Pd2RuTi2 (105) surface in I4/mmm
functional: DFT (r2SCAN)
E_surf: 2.08 J m⁻²

Ba2MgGe2O7 in P-421m
functional: hybrid DFT (HSE06)
volume: 16.3 Å³/atom

ordered K0.5Na0.5AlTeS in P-1
functional: r²SCAN+rVV10
total magnetic moment per atom: 0.00 μB per atom

hexagonal InNi2
functional: DFT (r2SCAN)
formation energy per atom: -0.01 eV atom⁻¹

V4Si2C in Pbam
functional: DFT (r2SCAN)
formation energy per atom: -0.58 eV atom⁻¹

GaCuLaSrO5 in Cm
functional: DFT (r2SCAN)
maximum local magnetic moment: 0.50 μ_B
net magnetization: 0.00 T
energy gain of the FM state over the most stable alternative spin configuration: -85.8 meV per magnetic atom

SnBa3S5 in P4/ncc
functional: DFT (r2SCAN)
total magnetic moment per atom: 0.00 μB per atom

TiBa2O4 in Pnma
functional: r²SCANh
formation energy per atom: -3.29 eV atom⁻¹
expt.: TiBa2O4 (P21/c): formation enthalpy -2243 kJ/mol (298 K)

CoTa2F12·2H2O in P-1
functional: r²SCAN+rVV10
⟨γ⟩_Wulff: 0.22 J m⁻²
area fraction of the dominant facet family in the Wulff shape: 32 %
Wulff shape flatness: 1.26
elongation of the equilibrium crystal habit: 1.03
formation energy at a particle size of 5 nm: -2.628 eV atom⁻¹

Ru14B9 in P-6
functional: DFT (r2SCAN)
volumetric mass density: 10.03 g/cc
E_compound − E_competing phases: 42 meV per atom
cohesive energy: 6.49 eV atom⁻¹
density of states at the Fermi energy: 0.45 per eV per atom

Ga38As33 in P31m
functional: r²SCAN+rVV10
remark: the magnetic order is undecided
total magnetic moment per atom: 0.04 μB per atom

Ti3O (10-10) surface in P63/mmc
functional: DFT (r2SCAN)
E_surf: 2.05 J m⁻²

Nb4Pt2N3 in P-3m1
functional: DFT (r2SCAN)
volumetric mass density: 11.77 g/cc
E_compound − E_competing phases: 221 meV per atom
cohesive energy: 6.65 eV atom⁻¹
density of states at the Fermi energy: 0.66 per eV per atom

Bi2Zr10Ca2N5 in I-4m2
functional: DFT (r2SCAN)
volume: 19.2 Å³/atom

BaThS2 in R-3m, (0001) surface
functional: DFT (r2SCAN)
electron work function: 2.47 eV

Al12Ba8LiAsO24 in P-43m
functional: r²SCANh
calculated E_g^dir: 1.58 eV
volumetric mass density: 3.52 g/cc
E_compound − E_competing phases: 17 meV per atom

HfSiO4 in I41/amd
functional: DFT (r2SCAN)
volumetric mass density: 6.95 g/cc
E_compound − E_competing phases: -40 meV per atom
cohesive energy: 7.18 eV atom⁻¹
expt.: density 6.97 g/cm³ (hafnon, calculated from X-ray cell, synthetic)

2H delafossite InCuO2
functional: DFT (r2SCAN)
volume: 13.7 Å³/atom
expt.: InCuO2 (R-3m): volume 13.60 Å³/atom (diffraction)

orthorhombic TiLa2O5
functional: evGW0
calculated band gap E_g: 6.18 eV

MoNb2TiO10 in P2/m
functional: rev-vdW-DF2
volume: 13.7 Å³/atom

RuZnN2 in I-42d
functional: DFT (r2SCAN)
total magnetic moment per atom: 0.00 μB per atom

TaThGaSrN3 in Cmcm
functional: DFT (r2SCAN)
modulus of elasticity in shear: 67 GPa
Young's modulus (Y): 170 GPa

ordered K0.25Na0.75 in P63/mmc
functional: DFT (r2SCAN)
formation energy per atom: 0.02 eV atom⁻¹

CaScMg7Sn in P4/mmm
functional: DFT (r2SCAN)
volumetric mass density: 2.55 g/cc
E_compound − E_competing phases: 100 meV per atom
cohesive energy: 2.26 eV atom⁻¹
density of states at the Fermi energy: 0.49 per eV per atom